DFT results

## Zn2OS in I-42d, (110) surface, 3.5-Å-thick slab
rMS-RPBEl results
remark: doubtful: it includes the strain energy of another functional's geometry
surface energy γ: 0.26 J/m^2

## RbCl3 in P-1
EV93 results
remark: doubtful
orientationally averaged effective hole mass (harmonic average): 3.108 m_e

## tin monosulfide (SnS) in P4/nmm, (001) surface, 23.0-Å-thick slab
hybrid DFT (HSE06) results
calculated lowest direct bandgap: 1.031 eV
observed: bulk SnS (orthorhombic layered, Pnma): smallest direct gap = 1.33 eV (single crystal, 300 K, spectroscopic ellipsometry)

## Y4CS3 in I4/mmm, (100) surface, 5.4 Å film
DFT (r2SCAN) results
average nearest-neighbor distance: 2.530 Å
slab thickness between the outermost nuclei: 3.492 Å
shortest interatomic distance: 2.286 Å

## Ga5NAs4 in Imm2
DFT (r2SCAN) results
DOS within ~0.4 eV of E_F: 0.020 states/eV per atom

## Ni4AuAl3 in P4/mmm, Zn substituting for Al (site 1 of 3), 1 in 12
DFT-PBEsol results
DOS within ~0.4 eV of E_F: 0.470 states/eV per atom

## Ag2AsOF5 in Imm2, S substituting for O, 1 in 4
HISS results
calculated largest gap near E_F: 3.518 eV
calculated energy gap between occupied and unoccupied states: 3.518 eV

## Y3Ag3Ga8 in C2/m, Zr substituting for Y (17-fold site), 1 in 6
DFT (r2SCAN) results
DOS within ~0.4 eV of E_F: 0.309 states/eV per atom